Simulation summary

Within PBE+D3(BJ), CdCl2 in R-3m, No. 166 (+2% (0001) biaxial strain) is found to have a lattice constant a of 3.941 Å, a c-axis lattice parameter of 17.21 Å, a theoretical density of 3.944 g/cc, a nearest-neighbor distance averaged over all atoms of 2.673 Å, a shortest center-to-vertex distance in the Cd coordination polyhedron of 2.673 Å and a distance from Cd to its farthest first-shell neighbor of 2.673 Å. As measured, unstrained CdCl2 (CdCl2 type, R-3m) has a = 3.85, c = 17.46 Å. As measured, unstrained CdCl2 (R-3m) has a density of 4.1 g/cm³.
face-centered cubic Pd was studied in WC, where its density of states within about 0.2 eV of the Fermi energy equals 2.150 states/eV per atom, its average Fermi velocity equals 2.950 10⁵ m/s, its isotropic shear modulus μ (Hill approximation) equals 56.18 GPa, its modulus of elasticity (Hill average) equals 154.2 GPa, its C11 equals 241.7 GPa and its C12 equals 180.2 GPa. Experiment gives Pd (Fm-3m) a shear modulus of 43.5 GPa (fcc), a Young's modulus of 121 GPa (fcc, 293 K, dynamic), a C11 of 227.1 GPa (single crystal, 300 K) and a C12 of 176.1 GPa (fcc).
In3Pt2Sc in R3m, No. 160 was studied in GGA-PBE, where its volume per atom equals 22.5 Å³/atom.
TiS2 in I-42d, No. 122 was studied in AM05 (remark: doubtful), where its harmonic average of the effective mass of holes over crystal directions equals 3.243 mₑ.
SnZnPAs in Pmm2, No. 25 (uniaxially strained by -0.5% along [010]) was studied in GGA-PBE, where its minimum optical phonon frequency ω_min at the Γ point (imaginary modes negative) equals 65.72 cm-1.
hexagonal BN (uniaxially strained by -3% along [11-20]) was studied in rev-vdW-DF2, where its average electron effective mass equals 0.52 mₑ.
FePtNi2 in Pmmm was studied in GGA-PBEsol, where its density of states within about 0.2 eV of the Fermi energy equals 1.082 states/eV per atom, its average Fermi velocity equals 2.644 10⁵ m/s, its spin polarization around the Fermi energy equals -54.93 % and its largest on-site spin moment equals 2.821 μB.
Within PBE0, inverse Heusler AlCoMn2 in F-43m, No. 216 (+0.8% (001) biaxial strain) (remark: doubtful: the step to a band edge, which was taken from another method's bands, may not hold here) is found to have a calculated Eg of 0.49 eV.
Within SevenNet-l3i5 (machine-learned potential), CsCl-type RbCl (uniaxially strained by +1.2% along [110]) is found to have a strain energy Es of 0.237 meV atom⁻¹ and a σ_uniaxial (tensile > 0) of 0.195 GPa.
A sheet of WMoSe4 was studied in GGA-PBEsol, where its IP equals 5.26 eV.
Within Stillinger-Weber (force field), Zn3HgSe2Te2 in Pmm2, No. 25 (uniaxially strained by +1% along [100]) is found to have a minimum optical phonon frequency ω_min at the Γ point (imaginary modes negative) of 52.11 cm-1.
Within GFN1-xTB (tight binding), wurtzite InN in P63mc, No. 186 (at a pressure of 3 GPa) (remark: without LO-TO splitting) is found to have a highest Γ-point phonon frequency of 449 cm-1. In experiments on InN (F-43m), the highest zone-centre phonon is 457 cm⁻¹ (film, Raman scattering).
Within GGA-PBEsol, Ge3Si3N8 in R3 is found to have a volume per atom of 10.4 Å³/atom.
Within GGA-PBE, BaAg2ZrTe4 in Cmm2 (+1% uniaxial strain along [010], other dimensions held) is found to have a harmonic average of the effective mass of holes over crystal directions of 0.586 mₑ, a strain energy Es of 0.529 meV atom⁻¹ and a σ_uniaxial (tensile > 0) of 0.550 GPa.
Within GFN1-xTB (tight binding), ScB5P6 in P-62m, No. 189 is found to have a density of states within about 0.4 eV of the Fermi energy of 0.584 states/eV per atom.
Within GGA-PBEsol, Ru2MoTi in P4/mmm, No. 123 is found to have a lattice constant a of 2.952 Å, a c-axis lattice parameter of 6.543 Å, a theoretical density of 10.07 g/cc and a nearest-neighbor distance averaged over all atoms of 2.620 Å.
Within r2SCAN+rVV10, In6Te2Se3S in Cm, No. 8 is found to have an average electron effective mass of 0.14 mₑ.
Sn2Ni3Sb2 in Cm, No. 8 (-1.5% (001) biaxial strain) was studied in MACE-MPA-0 (machine-learned potential), where its strain energy Es equals 3.886 meV atom⁻¹ and its average of the two in-plane principal stresses (tension taken as positive) equals -2.256 GPa.
Within TPSS, V4Si3Ge in Pmmm is found to have a density of states within about 0.2 eV of the Fermi energy of 0.710 states/eV per atom.
Within GGA-PBEsol, B1 TlCl is found to have a static dielectric constant ε0 of 19.8. Experiment gives TlCl (CsCl type, Pm-3m) a static permittivity of 31.9 (infrared reflectivity oscillator fit).
Al6WZr in C2/m, No. 12 (+1% (001) biaxial strain) was studied in SevenNet-l3i5 (machine-learned potential), where its strain energy Es equals 1.208 meV atom⁻¹ and its average of the two in-plane principal stresses (tension taken as positive) equals 1.201 GPa.
InTlSeTe in Ima2, No. 46 (-2% (010) biaxial strain) was studied in PET-OMAD-S (machine-learned potential), where its strain energy Es equals 4.199 meV atom⁻¹ and its average of the two in-plane principal stresses (tension taken as positive) equals -1.166 GPa.
Within PBE+D3(BJ), Pt2TiSe6 in P-3m1, No. 164 (-2.4% (0001) biaxial strain) is found to have a volume per atom of 20.1 Å³/atom.
Within GGA-PBE, CoPdSe2 in R-3m, No. 166 (+2.4% (0001) biaxial strain) is found to have a lattice strain perpendicular to the (0001) planes of -1.225 %.